First-principles data

BiIn$_2$SbTe$_6$, ultrathin sheet / hybrid DFT (HSE06) / calculated largest energy gap near the Fermi level 0.392 eV / calculated E$_{LUMO}$ − E$_{HOMO}$ 0.392 eV
orthorhombic HfZr$_3$O$_8$ (space group Pmm2) / DFT (PBE) / calculated largest energy gap near the Fermi level 4.089 eV / calculated E$_{LUMO}$ − E$_{HOMO}$ 4.089 eV
Ga2AsP (space group P-4m2) / DFT (LDA) / calculated largest energy gap near the Fermi level 1.030 eV / calculated E$_{LUMO}$ − E$_{HOMO}$ 1.030 eV [lab value: Ga2AsP (alloy, F-43m): band gap 2.0 eV (300 K)]
trigonal Mo$_2$S$_3$Se (space group P3m1), bismuth substituting for selenium, 1 in 4 / hybrid DFT (HSE06) / calculated largest energy gap near the Fermi level 0.779 eV / calculated E$_{LUMO}$ − E$_{HOMO}$ 0.000 eV [lab value: Mo2S3Se (alloy, P63/mmc): optical gap 1.79 eV (1 layer, photoluminescence)]